DFT results

compound & space group & case & lab value & method & mean atomic volume [Å³/atom] \\
\hline
C$_{14}$H$_{10}$Br$_4$FeS$_9$ & P$\bar{1}$, No. 2 & pressure: 2 GPa & C14H10Br4FeS9 (P-1) at ambient pressure: volume 16.32 Å³/atom (296 K, diffraction) & rVV10 & 14.2 \\